Calculations on MgCd5SeTe5 (Pm) with r²SCAN yield a lattice constant a of 7.916 Å, a lattice constant b of 4.580 Å and a c of 11.20 Å. With r²SCAN, we obtain for an Ag-for-Cd substitution (site 2 of 3) in Cd3Zn3SeTe5 (P1) (1 in 6) a lattice constant a of 4.378 Å, a lattice constant b of 7.649 Å, a c of 11.75 Å, a mean dopant–neighbour distance over the 4 closest atoms of 2.733 Å and a per-atom volume change ΔV/V0 of -1.266 %. With r²SCAN, we obtain for FeRhNi6 (P-6m2) a lattice constant a of 5.033 Å and a c of 4.088 Å. With r²SCAN, we obtain for a Bi-for-Ti substitution in K2TiNbO6 (P4mm) (1 in 4) a lattice constant a of 3.989 Å, a c of 8.057 Å, a mean dopant–neighbour distance over the 6 closest atoms of 2.087 Å and a per-atom volume change ΔV/V0 of 1.603 %. With GGA-PBEsol, we obtain for Ca2Pb (Pnma) a lattice constant a of 7.361 Å, a lattice constant b of 5.258 Å and a c of 9.536 Å. As measured, it has a = 8.072, b = 5.1, c = 9.647 Å (cell quoted from ICSD entry 58920, on the paper's own axes). Calculations on Rh3CoGa4 (P4/mmm) with r²SCAN yield a lattice constant a of 2.967 Å, a c of 11.92 Å, a D_calc of 10.23 g/cm³, an avg. NN distance rNN of 2.551 Å and a minimum distance between any two atoms of 2.500 Å. With r²SCAN, we obtain for In5AsSb4 (I-4) a lattice constant a of 10.21 Å and a c of 6.499 Å. With r²SCAN, we obtain for Li substituting for Si in Hf5Si3 (P63/mcm) (1 in 12) a lattice constant a of 7.863 Å, a c of 5.507 Å, a mean dopant–neighbour distance over the 11 closest atoms of 2.895 Å and a per-atom volume change ΔV/V0 of 0.450 %.